PBEsol run on Y2CoSn3 [Cm] finished: formation energy = -0.58 eV/atom
r2SCAN run on Bi₃Y₃La₃TeSe₂ [Cm, no. 8] finished: density = 7.120 g/cm³, mean distance to the nearest neighbour = 3.057 Å, lattice constant a = 7.716 Å, lattice constant b = 13.33 Å, lattice constant c = 7.681 Å, β of the conventional cell = 109.6 °
SevenNet-0 (machine-learned potential) run on ZrTaFe2 [P4/mmm] (remark: without LO-TO splitting) finished: highest zone-center phonon frequency = 186 cm-1
r2SCAN run on Li₂H₄O₂BrI [Pmm2, no. 25], +0.5% strain applied along the [001] axis finished: energy relative to the unstrained cell = 0.036 meV/atom, uniaxial stress, positive in tension = 0.159 GPa
PBEsol run on La₃As₂Se [Immm, no. 71] (remark: without LO-TO splitting) finished: highest zone-center phonon frequency = 172 cm-1
r2SCAN run on rubidium tin indium chloride RbSnInCl₆ [P312, no. 149] finished: shear modulus (Hill average) = 2.62 GPa, Young's modulus (Hill average) = 7.40 GPa, elastic constant C11 = 25.00 GPa, elastic constant C12 = 22.45 GPa, elastic constant C13 = 10.36 GPa, elastic constant C33 = 11.51 GPa
LAK run on TaZrCrRu [P4mm] (remark: doubtful: it includes the strain energy of another functional's geometry) finished: formation energy = -0.20 eV/atom
PBEsol run on molybdenum tantalum niobium carbide Mo₂TaNbC₄ [Pmm2, no. 25], using the Ti₂TaNbC₄ cell parameters finished: density of states within about 0.2 eV of the Fermi level = 0.436 states/eV per atom
PBEsol run on potassium gold arsenide K₅AuAs₂ [R3̄m, no. 166] finished: formation energy = -0.41 eV/atom
HSE06 run on GaInSb₂P₄ [Amm2, no. 38] finished: formation energy = 0.05 eV/atom
vdW-DF3-opt2 run on Ti₅S₂Se₆Te₂ [P3m1, no. 156], (0001) in-plane biaxial strain of +2%, no out-of-plane cell relaxation finished: density of states within about 0.4 eV of the Fermi level = 0.473 states/eV per atom, energy relative to the unstrained cell = 7.049 meV/atom, mean in-plane stress, positive in tension = 2.518 GPa
PBEsol run on polar orthorhombic hafnium oxide [Pca2₁, no. 29], -3% strain applied along the [010] axis finished: lowest optical phonon at the zone centre (negative if imaginary) = 127.9 cm⁻¹, mean lattice thermal conductivity at 300 K = 12.11 W/(m K), mean lattice thermal conductivity at 300 K with a single isotope of each element = 12.15 W/(m K); vs measured: unstrained HfO2 (monoclinic, P21/c): thermal conductivity 1.67 W/(m K) (311 K)
HSE06 run on Al2Se3 [I41md] finished: computed band gap = 3.56 eV; vs measured: Al2Se3 (α): band gap 3.1 eV
r2SCAN run on Pd2AuAl [P4/mmm] finished: formation energy = -0.64 eV/atom
GW (G0W0@r2SCAN) run on wurtzite boron phosphide [P6₃mc, no. 186] finished: computed band gap = 1.82 eV; vs measured: BP (F-43m): band gap 2.1 eV
r2SCAN run on MgIr₂Ga intermetallic [P4/mmm, no. 123], (100) biaxial strain, ε = -0.75% finished: volume = 13.9 Å³/atom
r2SCAN run on cesium gold chloride Cs₂AuCl [Cmcm, no. 63] finished: volume = 42.1 Å³/atom
r2SCAN+rVV10 run on titanium tin selenide TiSn₂Se₆ [C2/m, no. 12] (remark: without LO-TO splitting) finished: highest zone-center phonon frequency = 270 cm-1
LDA run on rubidium potassium platinum carbide RbKPtC₂ [P3m1, no. 156] finished: lowest optical phonon at the zone centre (negative if imaginary) = 46.20 cm⁻¹
vdW-DF-cx run on titanium vanadium carbide TiV₂C₂ [R3̄m, no. 166] finished: formation energy = -0.70 eV/atom
HSE12 run on lutetium silver oxide Lu₃AgO₆ [P1̄, no. 2] finished: volume = 12.8 Å³/atom
r2SCAN run on cesium sodium rhodium fluoride Cs₂NaRhF₆ [Fm3̄m, no. 225], (001) in-plane biaxial strain of +4.5%, no out-of-plane cell relaxation (remark: without LO-TO splitting) finished: highest zone-center phonon frequency = 489 cm-1
PBEsol run on anti-CdI2-type dititanium oxide, +2% strain applied along the [11̄00] axis finished: volume = 12.0 Å³/atom
GW (G0W0@HSE06) run on CsGeP [P3m1, no. 156] finished: computed smallest direct gap = 0.912 eV